First-principles data

| Compound | Space group | System | Theory | Result | experimental value |
|---|---|---|---|---|---|
| AlB4N3As2 | Cm, monoclinic | keeping the AlB4N3P2 lattice | DFT (PBEsol) | mean distance to the nearest neighbour 1.656 Å; mean distance from the As site to its 2 nearest neighbours 1.965 Å | - |
| ordered Mg0.875Zn0.125O | P2/m, monoclinic | - | DFT (PBE) | theoretical smallest direct gap 3.614 eV | - |
| MoCo2 | Fd-3m, cubic | - | r2SCAN meta-GGA | density of states within about 0.2 eV of the Fermi level 0.945 states/eV per atom; spin polarisation near the Fermi level -28.29 %; largest spin moment on one atom 1.945 μB | - |
| α-AlF3 | - | - | DFT (PBE) | density 3.000 g/cm³; mean distance to the nearest neighbour 1.822 Å; lattice constant a 5.053 Å; lattice constant c 12.61 Å; mean distance from the Al site to its 6 nearest neighbours 1.822 Å | density = 3.2 g/cm³, a = 4.925, c = 12.448 Å (diffraction) |